crystal & space group & case & experiment & method & result \\
\hline
KAgMgTe2 & I-4m2 & neutral Te vacancy, Te-rich & - & r²SCAN+rVV10 & E$_f$ 2.38 eV \\
HfAsSe & P4/nmm, No. 129 & - & - & r²SCAN+rVV10 & enthalpy of formation -1.07 eV per atom \\
TiSi$_2$O$_6$ & C2, No. 5 & - & - & r²SCAN & enthalpy of formation -3.07 eV per atom \\
Ta$_4$Ag$_2$O$_{11}$ & R-3c, No. 167 & - & band gap 3.9 eV (powder) & r²SCAN+rVV10 & calculated band gap E$_g$ 2.83 eV \\
Al$_{16}$Gd$_{12}$La$_4$O$_{47}$ & Pm, No. 6 & neutral vacant Gd site & - & r²SCAN & change in total supercell magnetisation on introducing a vacancy -6 μB \\
IrCo & Pmma, No. 51 & - & - & r²SCAN & average volume per atom 12.6 A^3/atom \\
Mn$_5$Ge$_3$ & P6$_3$/mcm, No. 193 & - & saturation moment per atom 1.56 μB (hexagonal Mn5Si3 (D8_8) type, earlier measurement) & r²SCAN & magnetic moment per atom 1.92 μB per atom \\
InMgO$_2$ & R-3m, No. 166 & - & - & r²SCAN+U & magnetic moment per atom 0.00 μB per atom \\
PaNiLaBaO$_6$ (010) & Pc, No. 7 & - & - & r²SCAN+U & surface energy per unit area 0.98 J m-2 \\
CaCN$_2$ (01-12) & R-3m, No. 166 & - & - & r²SCAN & surface energy per unit area 0.49 J m-2 \\
V$_3$Pb$_4$AgO$_{12}$ & P-3, No. 147 & - & - & HSE06 & calculated smallest direct gap 4.04 eV; crystal density 6.41 g/cc; formation energy with respect to competing phases -16 meV atom⁻¹ \\
K$_5$Mn$_2$O$_{12}$ & P-1, No. 2 & - & - & r²SCAN & enthalpy of formation -1.48 eV per atom \\
TaGaBa$_2$O$_6$ & Fm-3m, No. 225 & - & - & r²SCAN & calculated smallest direct gap 4.46 eV \\
Ni13Si3 & Im-3m & - & - & r²SCAN & bulk modulus 233 GPa \\
AgHfF7 & P21 & - & - & r²SCAN+rVV10 & enthalpy of formation -2.71 eV per atom \\
KLiLa4Ge2Te3 & P3m1 & - & - & r²SCAN & crystal density 5.04 g/cc; energy of cohesion 4.35 eV per atom \\
Mg$_{16}$Sr$_{31}$Sb$_{32}$ & Cm, No. 8 & - & - & r²SCAN & average volume per atom 34.4 A^3/atom \\
CoSrGe$_2$ & Cmcm, No. 63 & - & - & r²SCAN & enthalpy of formation -0.38 eV per atom \\
V$_2$MnO$_7$ & P2$_1$, No. 4 & - & - & r²SCAN+U & enthalpy of formation -2.11 eV per atom \\
Nb$_2$Cu$_2$TlRb$_3$O$_2$Te$_6$ & P2$_1$, No. 4 & - & - & HSEsol & enthalpy of formation -1.01 eV per atom \\
Zn$_2$Cd$_2$Te$_3$Se & C2, No. 5 & - & - & HSE06+D3 & enthalpy of formation -0.56 eV per atom \\
Al$_3$YSe$_6$ & P-31c, No. 163 & - & - & HSE06 & calculated band gap E$_g$ 3.71 eV \\
AcAsS & P4mm & - & - & HSE06 & calculated smallest direct gap 0.60 eV; calculated E$_{gap}$ with SO coupling 0.54 eV \\
AgLiF$_6$ (01-12) & R-3, No. 148 & atoms: as cut & - & r²SCAN+rVV10 & semilocal ionisation potential IP = E$_{vac}$ − E$_V$ 10.21 eV; CBM depth below vacuum (semi-local functional) 8.43 eV \\